Calculations on hexagonal Ba6C12CsGaK2Pt5Zn4 [P-6m2] with r2SCAN+rVV10 yield a magnetic moment of 0.00 μB per atom.
Calculations on cubic Co2HfSi [Fm-3m] (compare: mixture) with PBEsol against the same mixture relaxed again yield a PBEsol decomposition energy ΔE_decomp (compound minus competing-phase mixture) of 163 meV per atom.
Calculations on rhombohedral NdOPZn [R-3m] with HSE06 (remark: 4f levels left out) yield a computed minimum direct band gap of 2.06 eV and a computed SOC-corrected band gap of 1.96 eV.
Calculations on orthorhombic O2Se [Pbca] with r2SCAN+rVV10 yield a formation energy of -0.70 eV per atom. As measured, O2Se (tetragonal, P42/mbc) has a formation enthalpy of -225.4 kJ/mol (298.15 K).
With r2SCAN, we obtain for the orthorhombic AuNNi3 (011) surface [Cmcm] (spin polarisation off) a surface energy γ of 1.42 J/m2.
With r2SCAN+rVV10, we obtain for a neutral Cu vacancy in Ni8PdCu [P4/m] (Cu-rich) a defect formation energy of 1.52 eV.
With r2SCAN, we obtain for tetragonal Ba4Cs2CuGe4Si25Zn4 [I-4] an average vacancy-set energy of 1.98 eV.
With r2SCAN, we obtain for the trigonal C37W35 (01-11) surface [P3m1] a surface energy γ of 3.62 J/m2.
With r2SCAN, we obtain for the (001) surface of Zr2Si2TeSe [P4mm] (remark: on the Se side of (001), nearest to Se and Zr) a r2SCAN activation energy for H2 dissociation from the gas phase of 2.07 eV, a DFT-r2SCAN transition-state energy for bond cleavage in H2 of 2.07 eV and a final-state energy for H2 dissociation onto adjacent sites (r2SCAN) of 1.81 eV.
Calculations on the hexagonal Ir3LaNi2 (10-12) surface [P6/mmm] (spin polarisation off) with PBEsol yield an electron work function of 4.09 eV.
With r2SCAN, we obtain for triclinic Li2Mo2Se3 [P-1] a magnetic moment of 0.00 μB per atom.
Calculations on orthorhombic AlN3Sc4 [Cmcm] with r2SCAN yield a calculated density of 3.83 g/cm^3, an energy above the convex hull of competing phases of 37 meV per atom, a cohesion energy of 5.99 eV per atom and a DOS at EF of 0.24 per eV per atom.
Calculations on orthorhombic La7Sc [Cmmm] with r2SCAN yield a magnetic moment of 0.00 μB per atom.
Calculations on hexagonal FLaS [P63/mmc] with r2SCAN yield a V/N of 23.5 Å³/atom. Experimentally, FLaS (P4/nmm) has a volume of 19.09 Å³/atom (diffraction).
With r2SCAN, we obtain for tetragonal Ge3Nb5 [I4/mcm] an area-averaged γ of the equilibrium crystal shape (ECS) of 2.09 J/m2, a fraction of the Wulff shape covered by the predominant {hkl} family of 32 %, a flatness of the Wulff polyhedron of 1.17, an elongation of the Wulff shape of 1, an ECS sphericity of 0.97 and a formation energy of a 5 nm nanoparticle of -0.273 eV per atom.
Calculations on tetragonal CFe2Ga2Pa [P4/mmm] with r2SCAN yield a calculated density of 9.68 g/cm^3, an energy above the convex hull of competing phases of 67 meV per atom, a cohesion energy of 5.03 eV per atom and a DOS at EF of 0.52 per eV per atom.
With r2SCAN, we obtain for the monoclinic Ca2O6PbZr (100) surface [P21/c] a surface energy γ of 1.09 J/m2.
Calculations on the trigonal C8Sc3V6 (2-1-12) surface [P31m] with r2SCAN yield a surface energy γ of 1.63 J/m2.
Calculations on tetragonal Cs2CuLiTe2 [P-4m2] with HSE06+D3 yield a computed minimum direct band gap of 2.00 eV, a computed SOC-corrected band gap of 1.66 eV, a calculated density of 5.40 g/cm^3 and an energy above the convex hull of competing phases of 26 meV per atom.
With r2SCAN+rVV10, we obtain for orthorhombic As3InSr4Te [Pbam] a magnetic moment of 0.00 μB per atom.
With r2SCAN+rVV10, we obtain for the trigonal Al2O (01-12) surface [P-3m1] a surface energy γ of 1.16 J/m2.
With r2SCAN, we obtain for the (110) surface of Ti2CuAuSi2 [Pmn21] an electron work function of 4.29 eV.
With r2SCAN, we obtain for hexagonal Nb4S8Tb [P63/mmc] a bulk elastic modulus of 77 GPa.
With r2SCAN, we obtain for orthorhombic As2CuRhY2 [Pmmn] a calculated density of 7.09 g/cm^3, an energy above the convex hull of competing phases of 97 meV per atom, a cohesion energy of 5.03 eV per atom and a DOS at EF of 0.22 per eV per atom.
Calculations on triclinic Ag7AuBi6Cl42Cs14 [P-1] with HSEsol yield a magnetic moment of 0.00 μB per atom.
Calculations on FeO [C2/m] with r2SCAN yield a bulk elastic modulus of 166 GPa. In the lab, FeO (NaCl type, Fm-3m) shows a bulk modulus of 153 GPa.
Calculations on HfV3MoOs [R3m] with r2SCAN yield a bulk elastic modulus of 226 GPa.
Calculations on triclinic AlCoNb10O48Sc10Ta2 [P1] with r2SCAN yield a calculated density of 5.23 g/cm^3, an energy above the convex hull of competing phases of 18 meV per atom and a cohesion energy of 6.93 eV per atom.
Calculations on cubic FeHfSb [F-43m] (compare: mixture) with PBEsol yield an electronic band gap from the PBE functional revised for solids (PBEsol) of 0.00 eV.
With r2SCAN+rVV10, we obtain for the orthorhombic Ag2S2SnTe2Zn (011) surface [Fmm2] a surface energy γ of 0.41 J/m2.
With HSE06, we obtain for cubic ordered MnTe0.0625S0.9375 [I-43m] a calculated density of 3.41 g/cm^3 and an energy above the convex hull of competing phases of 10 meV per atom.
Calculations on orthorhombic Hf2N8NbSc2Zr3 [Cmmm] with LDA yield a calculated density of 8.66 g/cm^3, an energy above the convex hull of competing phases of 47 meV per atom and a DOS at EF of 0.29 per eV per atom.